First-principles data

1. δ-cesium tin triiodide: vdW-DF-cx theoretical band gap 1.99 eV
2. Mn₇SiO₁₂ (space group I4₁/acd, no. 142): GGA-PBE elastic constant C33 279 GPa, elastic constant C44 75.7 GPa, elastic constant C66 57.1 GPa
3. α-cobalt diiodide (space group P3̄m1, no. 164): r2SCAN, corrected for spin-orbit coupling theoretical band gap 0.92 eV
4. Cu₂Sc (space group I4/mmm, no. 139): HSEsol volume 14.7 Å³/atom
5. cerium hexaboride (space group Pm3̄m, no. 221): AM05 formation energy -0.49 eV/atom; vs lab value: formation enthalpy -351.6 kJ/mol (298 K)
6. Cr₅Ge₃ (space group I4/mcm, no. 140): r2SCAN+D4 spin moment of Cr 3.09 μB
7. Al₂₀Ti₂La (space group Fd3̄m, no. 227): optB88-vdW net magnetic moment 0.00 μB/atom
8. aragonite-type strontium carbonate: PBE0 bulk modulus 61 GPa; vs lab value: bulk modulus 58 GPa (strontianite, isothermal, pressure derivative assumed 4, DAC compression)
9. ceria (cerium(IV) oxide): rev-vdW-DF2 theoretical band gap 1.86 eV; vs lab value: band gap 3.23 eV (fluorite, diffuse reflectance)
10. ytterbium hexaboride (space group Pm3̄m, no. 221): LAK lattice constant a 4.129 Å; vs lab value: a = 4.147 Å (cubic, CsCl type)
11. HgCl (space group I4/mmm): r2SCAN+rVV10 volume 26.8 Å³/atom; vs lab value: volume 27.35 Å³/atom (diffraction)
12. Ta₂K₃AsSe₁₁ (space group Cc, no. 9): r2SCAN+D3 volume 27.6 Å³/atom; vs lab value: volume 27.78 Å³/atom (diffraction)
13. pyrite-type MnTe2 (space group Pa-3): GGA-PBE spin moment of Mn 3.22 μB; vs lab value: ordered moment 5 μB (pyrite, for Mn)
14. CaTiSiO5 (space group C2/c): vdW-DF2 bulk modulus 121 GPa; vs lab value: bulk modulus 131.4 GPa (titanite structure, A2/a, isothermal, high-pressure phase, fit to data above 3.6 GPa, K' fixed at 4, high-pressure X-ray diffraction)
15. Na2Ti2Sb2O (space group I4/mmm): rev-vdW-DF2 net magnetic moment 0.00 μB/atom
16. Be4Si2O7(OH)2 (space group Cmc21): MS2 isotropic shear modulus 78.0 GPa, isotropic Young's modulus 173 GPa, isotropic Poisson's ratio 0.111, elastic constant C11 224 GPa, elastic constant C12 8.0 GPa, elastic constant C13 24.6 GPa